First-principles data

Crystal	Space group	System	lab value	Functional	Remark	Result
TaP (tantalum monophosphide)	P6₃/mmc	at 2.5 GPa	-	PBE	-	DOS within ~0.2 eV of E_F 0.351 states/eV per atom; average electron speed at the Fermi level 3.804 10⁵ m/s
PbSnAs₂	-	2D sheet	-	HSE06	-	calculated band-gap energy 1.25 eV
HfNbCN	R3m	-	-	PBE	-	crystallographic density D_x 10.68 g/cm^3; average nearest-neighbor distance 2.246 angstrom; unit cell dimension a 3.191 angstrom; cell length c 15.73 angstrom; average nearest-neighbor distance at the 6-coordinate Hf site 2.267 angstrom
WMoRu6	P-6m2	-	-	PBEsol	-	bulk modulus B_0 334 GPa
Zr2TiMoSe8	P2/m	-4.5% uniaxial strain along [010]	-	PBE+D3(BJ)	-	longest Se–neighbour distance in the first coordination sphere 2.674 angstrom; strain averaged over the two transverse directions 0.960 %
In₃Sb₂As	P3m1	+0.75% shear strain between [0001] and [11-20]	-	B3LYP	doubtful: the run may have ended in a false, metastable or unconverged electronic or spin state	calculated minimum direct band gap 0.510 eV
TaGe	F-43m	-	-	SCAN	-	calculated band-gap energy 0.00 eV
In3GaSe3S	-	sheet, -1.2% biaxial strain in its plane	-	PBE	-	E(ε) − E(0) 2.728 meV per atom; average in-plane stress (tensile positive) -0.900 N/m
ordered K₀.₅Na₀.₅NbO₃	R3	-	-	SCAN	-	conduction-band effective mass 0.83 m₀
Ti4GaC2Bi	P-6m2	-	-	PET-OMat-S (machine-learned potential)	-	ΔH_f -0.64 eV per atom
Sr₂HfRuO₆	I4/m	-	-	HSE06	-	max. atomic spin moment m_s 1.560 Bohr magnetons
L11 NiCu	-	-	-	PBEsol	-	crystallographic density D_x 9.424 g/cm^3; average nearest-neighbor distance 2.473 angstrom; unit cell dimension a 2.473 angstrom; cell length c 12.20 angstrom; shortest Ni–X distance (X any atom) 2.473 angstrom
anatase-type tin(IV) oxide	-	-	SnO2 (P42/mnm): highest zone-centre phonon = 781 cm⁻¹ (Raman)	LDA	without LO-TO splitting	highest optical phonon frequency at Γ 746 1/cm
FeCoPdRh	Pmmm	-	-	LAK	-	net magnetic moment μ 1.59 μB/atom
CuIn₂Sn₂	I4/mmm	-	-	PET-OMAD-S (machine-learned potential)	-	ΔH_f 0.05 eV per atom
W₆Mo	Fmmm	+2% biaxial strain in the (010) plane, other dimensions held	-	PBEsol	-	average nearest-neighbor distance 2.748 angstrom; minimum first-shell coordination distance d_min of W 2.748 angstrom; longest W–neighbour distance in the first coordination sphere 2.790 angstrom
Cd₅HgTe₆	P3m1	-	-	PBE	-	conduction-band effective mass 0.04 m₀
PbZnSeTe	Fmmm	at 6 GPa	-	PBEsol	-	DOS within ~0.2 eV of E_F 0.446 states/eV per atom
LiCuBi₂S₆	R3	+2.4% biaxial strain in the (0001) plane, other dimensions held	-	revPBE	-	calculated band-gap energy 0.00 eV
SnWO₅	Pmn2₁	-	-	PBEsol	-	conduction-band effective mass 0.65 m₀
MnPO₃	C2/m	-	-	rev-vdW-DF2	-	net magnetic moment μ 1.00 μB/atom
PtCu4	R-3m	-	-	PBEsol	-	DOS within ~0.2 eV of E_F 0.338 states/eV per atom
Au2Pb	Fd-3m	+3.6% biaxial strain in the (110) plane	-	SevenNet-0 (machine-learned potential)	-	minimum optical phonon frequency ω_min at the Γ point (imaginary modes negative) 10.63 1/cm
C₃Si	P3m1	-	-	PBE	doubtful: it includes the strain energy of another functional's geometry	ΔH_f 0.44 eV per atom